Sn2Zn2SeTe3 (R3m) by rVV10 -> N(E) within ~0.2 eV of EF 0.090 states/eV per atom
Cs4Sn4BrCl11 (Pm) by r2SCAN+D3(BJ) -> me* 0.91 m₀
AgIn3As2S2 (P-4m2), at a pressure of 3 GPa by optPBE-vdW -> cell volume per atom 26.3 Å^3/atom
Al3BN2P2 (P-4m2), (001)-plane biaxial strain: +2.4%, cell clamped out of plane by PET-OMat-S+D3(BJ) (machine-learned potential) (remark: without LO-TO splitting) -> top zone-centre optical mode 682 cm^-1
alpha-gallium oxide (R-3c) by G0W0+BSE -> real part of the complex refractive index at 589 nm with excitonic effects 1.994 [measured: Ga2O3 (R-3c): refractive index = 2.01 (film, 269 nm, at 633 nm, spectroscopic ellipsometry)]
W2IrRh (Pmm2) by DFT-PBEsol -> N(E) within ~0.2 eV of EF 0.664 states/eV per atom, ⟨vF⟩ 5.445 10⁵ m/s, G_VRH 183.6 GPa, Young's modulus (Voigt–Reuss–Hill average) 467.2 GPa, polarization-averaged intraband plasma energy 6.535 eV, directionally averaged resistivity–mean free path product 7.364 10⁻¹⁶ Ω m²
Pt2InZn (Pmmm) by DFT (r2SCAN) -> electron-phonon resistivity at 300 K 6.2 μΩ·cm
HfMoB4 (Immm) by DFT-PBEsol -> E_f -0.72 eV atom⁻¹
W2CuNi (P4/mmm) by DFT (r2SCAN) -> electron-phonon resistivity at 300 K 20.7 μΩ·cm
AlP (Cmc21) by DFT-PBEsol -> calculated energy band gap 1.80 eV [measured: AlP (zinc blende, F-43m): band gap = 2.43 eV (298 K)]
HfVS4 (P2/m) by rVV10 (remark: without LO-TO splitting) -> top zone-centre optical mode 341 cm^-1
In5GaP5As (P3m1), (11-20) biaxial strain, ε = -2% by DFT-PBEsol -> strain energy Es 8.246 meV atom⁻¹, direction-averaged in-plane stress σip (positive for tension) -2.671 GPa
In2Ga4NP4As (P1), +0.5% biaxial strain in the (100) plane by DFT (r2SCAN) -> calculated energy band gap 0.58 eV
W2Au3Zn (P4/mmm) by MS2 -> E_f 0.22 eV atom⁻¹
Cd2Hg3SSeTe3 (Cm) by DFT (r2SCAN) -> density 6.858 g/cc, nearest-neighbor distance averaged over all atoms 2.690 angstrom, unit-cell parameter a 23.37 angstrom, lattice parameter b 4.496 angstrom, c lattice constant 6.316 angstrom, β (conventional cell) 105.6 degrees
Ba3B2Sn3O12 (P-62m) by TASK -> me* 0.50 m₀
SrPb4S5 (Immm) by hybrid DFT (HSE06) -> cell volume per atom 26.8 Å^3/atom
Mo2Ru4AgAl (R-3m), using the Mo2Ru4CuAl cell parameters by DFT (r2SCAN) -> electron-phonon resistivity at 300 K 48.0 μΩ·cm
NaRhF6 (R-3) by DFT (r2SCAN) -> unit-cell parameter a 5.143 angstrom, c lattice constant 14.72 angstrom, density 3.545 g/cc, nearest-neighbor distance averaged over all atoms 1.919 angstrom, shortest Rh nearest-neighbour distance 1.867 angstrom, maximum distance from Rh to its first-shell neighbors 1.867 angstrom [measured: a = 5.24, c = 14.62 Å (powder XRD)]
Cd2SeTe (I-42d), at a pressure of 2 GPa by bond-order (force field) (remark: without LO-TO splitting) -> top zone-centre optical mode 236 cm^-1
Cd2SiO4 (I-42d), on the lattice of Zn2SiO4 by DFT-PBEsol -> calculated Eg (direct) 1.671 eV
Pt7Pd (Fm-3m) by DFT (r2SCAN) -> cell volume per atom 15.2 Å^3/atom
CaY3 (P-6m2) by DFT-PBEsol -> ab-plane ρ × λ 22.78 10⁻¹⁶ Ω m², c-axis resistivity–mean free path product 23.45 10⁻¹⁶ Ω m²
CaMnSe2O8 (C2/m) by hybrid DFT (HSE06) (remark: without LO-TO splitting) -> top zone-centre optical mode 976 cm^-1